Calculated properties

Calculations on BaYCu$_{2}$O$_{5}$ in P4/mmm, no. 123 (under biaxial strain of -1.5% in the (001) plane) with PET-OMAD-S (machine-learned potential) yield a volume of 12 Å³/atom. With revTPSS, we obtain for γ-Sn$_{3}$N$_{4}$ (remark: doubtful) a hole mass (harmonic mean over directions) of 0.801 m_e. With PET-OMAD-S+D3(BJ) (machine-learned potential), we obtain for BaZnAsF in P4/nmm, no. 129 (uniaxial strain ε = -0.8% along [100]) a volume of 20 Å³/atom. With MEAM (force field), we obtain for MnFe$_{2}$Ni$_{3}$ in P4/mmm, no. 123 a shear modulus (Hill average) of 68.02 GPa, a Young's modulus (Hill average) of 180.4 GPa, an elastic constant C11 of 315.9 GPa, an elastic constant C12 of 84.18 GPa, an elastic constant C13 of 114.9 GPa and an elastic constant C33 of 296.2 GPa. Calculations on Pt$_{7}$Sb in Fm-3m, no. 225 with r²SCAN+SOC yield a volume of 16 Å³/atom. With MACE-MPA-0 (machine-learned potential), we obtain for Li$_{2}$Fe$_{2}$PAs in P4mm, no. 99 (under biaxial strain of +1% in the (110) plane) a volume of 14 Å³/atom. With PW91, we obtain for GaSb in Pmmn, no. 59 a density of states within about 0.4 eV of the Fermi level of 0.490 states/eV per atom. With PBE, we obtain for TaC in P6$_{3}$/mmc, no. 194 a volume of 13 Å³/atom. Experiment gives TaC (Fm-3m) a volume of 11.04 Å³/atom (diffraction).